{"compound": "TlI3", "space_group": "C2/m", "method": "r2SCAN+rVV10", "lowest optical phonon frequency ω_opt(Γ) [cm^-1]": 19, "maximum zone-center phonon frequency with LO-TO splitting [cm^-1]": 158}
{"compound": "rhombohedral In4Se3S", "space_group": "#160", "method": "r2SCAN+rVV10", "formation energy [eV atom⁻¹]": -0.7}
{"compound": "rhombohedral Sr2Pd2I", "space_group": "#166", "method": "the learned potential PET-MAD, at its own relaxed structure and not DFT's", "MLIP-relaxed volume [Å³/atom]": 30.99, "formation energy from a machine learning potential at its own optimized geometries [eV atom⁻¹]": -0.957, "ML-potential decomposition energy (negative if stable, all structures relaxed with the same potential) [meV per atom]": 127}
{"compound": "Li9Zn2P2F7", "space_group": "P4/nmm", "method": "r²SCAN", "mass density [g cm⁻³]": 3.08, "energy above the convex hull of competing phases [meV per atom]": 34, "cohesion energy [eV atom⁻¹]": 3.89}
{"compound": "cubic Cs2Pb2O3", "space_group": "#199", "method": "r2SCAN+rVV10", "formation energy [eV atom⁻¹]": -1.4}
{"compound": "SrNiAl2Si", "space_group": "I4mm", "method": "anisotropic Eliashberg theory in PBEsol", "Tc obtained by solving the anisotropic Eliashberg equations [K]": 0.0}
{"compound": "hexagonal MgGa2Sb2Te", "space_group": "#194", "method": "rev-vdW-DF2", "formation energy [eV atom⁻¹]": -0.2}
{"compound": "hexagonal Li2CuN", "space_group": "#191", "method": "r²SCAN", "volume [Å³/atom]": 11}
{"compound": "cubic K2Te", "space_group": "#225", "method": "r²SCAN", "volume [Å³/atom]": 46, "measured": "volume 45.15 Å³/atom (diffraction)"}
{"compound": "cubic SrGa2O4", "space_group": "#227", "method": "HSE06", "formation energy [eV atom⁻¹]": -2.1}
{"compound": "rhombohedral KZn4P3", "space_group": "#166", "method": "r²SCAN", "mass density [g cm⁻³]": 4.10, "energy above the convex hull of competing phases [meV per atom]": -8, "cohesion energy [eV atom⁻¹]": 2.52}
{"compound": "tetragonal Th3V2N6", "space_group": "#139", "method": "r²SCAN", "formation energy [eV atom⁻¹]": -1.6}
{"compound": "rhombohedral MgSnO3", "space_group": "#161", "method": "HSE06", "volume [Å³/atom]": 11}
{"compound": "cubic Zn2Te", "space_group": "#225", "method": "r2SCAN+rVV10", "hyperbolic window width ΔE [eV]": 0.00, "chroma C*": 7, "lightness index L*": 89, "a*": -6, "b* color value (+ yellow, − blue)": 4, "smallest principal value of ħω_p [eV]": 5.08}
{"compound": "trigonal Ti2CBr2", "space_group": "#164", "method": "anisotropic Eliashberg theory in PBEsol", "Tc obtained by solving the anisotropic Eliashberg equations [K]": 0.0}
{"compound": "monoclinic SeIBr", "space_group": "#8", "system": "gap: HSE06, wavelength: 589, thickness: 500", "method": "r²SCAN", "calculated Kane energy parameter of the lowest vertical band-to-band transition [eV]": 0.00}
{"compound": "tetragonal RbLiCl2", "space_group": "#122", "method": "r2SCAN+rVV10", "volume [Å³/atom]": 26}
{"compound": "orthorhombic YTeBr", "space_group": "#59", "method": "r2SCAN+rVV10", "formation energy [eV atom⁻¹]": -1.9}
{"compound": "trigonal As2O3Te2Cl8", "space_group": "#147", "method": "r2SCAN+rVV10", "formation energy [eV atom⁻¹]": -0.9}
{"compound": "monoclinic Tm3ScTe6", "space_group": "#12", "method": "r²SCAN", "ε∞": 8.78, "min. optical phonon freq. [cm^-1]": 57, "maximum zone-center phonon frequency with LO-TO splitting [cm^-1]": 223, "largest principal refractive index": 3.06, "maximum principal-axis Born charge Z* for Sc [e]": 5.29}
{"compound": "rhombohedral KLuS2", "space_group": "#166", "method": "HSE06", "formation energy [eV atom⁻¹]": -2.0}
{"compound": "LaMg3Zn2", "space_group": "P6/mmm", "method": "GGA-PBEsol", "formation energy [eV atom⁻¹]": -0.2}
{"compound": "monoclinic Hg2NbCl7", "space_group": "#9", "method": "an optimally tuned hybrid (PBE-based)", "tuned percentage of short-range HF exchange [%]": 35.9, "mean-square spread of the Wannier orbital chosen for optimal tuning [Å²]": 1.34}
{"compound": "hexagonal Na2LiSb", "space_group": "#194", "method": "r²SCAN", "mass density [g cm⁻³]": 2.82, "energy above the convex hull of competing phases [meV per atom]": -4, "cohesion energy [eV atom⁻¹]": 2.21}
{"compound": "rhombohedral HgBC4N4", "space_group": "#148", "method": "HSE06", "calculated Eg [eV]": 5.6}
{"compound": "CsCuMgTe2", "space_group": "I-4m2", "system": "element: Cu", "method": "r2SCAN+rVV10, harmonic", "lowest Γ-point optical phonon frequency (r2SCAN, negative if imaginary) [cm^-1]": 56, "frequency of the top phonon branch at Γ at the r2SCAN level, ignoring LO-TO splitting [cm^-1]": 287, "r2SCAN minimum phonon frequency ω_min over cell-doubling modes (< 0 if imaginary) [cm^-1]": 32, "most negative vibrational frequency with the r2SCAN meta-GGA (0 if all frequencies are real) [cm^-1]": 0, "phonon cutoff frequency from r2SCAN [cm^-1]": 293, "average phonon frequency ⟨ω⟩ calculated with r2SCAN [cm^-1]": 112}
{"compound": "LiRhAlSi", "space_group": "F-43m", "method": "r²SCAN", "formation energy [eV atom⁻¹]": -0.6}
{"compound": "PdTeSe", "space_group": "P-3m1", "method": "r2SCAN+rVV10", "solar absorptance of a flat surface [%]": 26, "LSPR quality factor −ε′/ε″ (λ = 633 nm)": 0.82, "optical reflectance for 633 nm light [%]": 75, "daylight transmittance at a film thickness of 10 nm [%]": 20, "polarization-dependent reflectance difference (633 nm) [points]": 9, "avg. imaginary dielectric constant from band-to-band transitions (800–2500 nm)": 54.2}
{"compound": "orthorhombic CaIrSn2", "space_group": "#63", "method": "r²SCAN", "formation energy [eV atom⁻¹]": -0.6}
{"compound": "Ca2LuAgSe4", "space_group": "Cmmm", "system": "element: Ag", "method": "r2SCAN+rVV10, harmonic", "lowest Γ-point optical phonon frequency (r2SCAN, negative if imaginary) [cm^-1]": 26, "frequency of the top phonon branch at Γ at the r2SCAN level, ignoring LO-TO splitting [cm^-1]": 248, "r2SCAN minimum phonon frequency ω_min over cell-doubling modes (< 0 if imaginary) [cm^-1]": 22, "most negative vibrational frequency with the r2SCAN meta-GGA (0 if all frequencies are real) [cm^-1]": 0, "phonon cutoff frequency from r2SCAN [cm^-1]": 260, "average phonon frequency ⟨ω⟩ calculated with r2SCAN [cm^-1]": 130}
{"compound": "trigonal UO2(SO4)", "space_group": "#144", "method": "r²SCAN", "remark": "without LO-TO splitting", "maximum zone-center phonon frequency (no LO-TO splitting) [cm^-1]": 1234}
{"compound": "ThCo2B2", "space_group": "I4/mmm", "method": "GGA-PBEsol", "formation energy [eV atom⁻¹]": -0.6}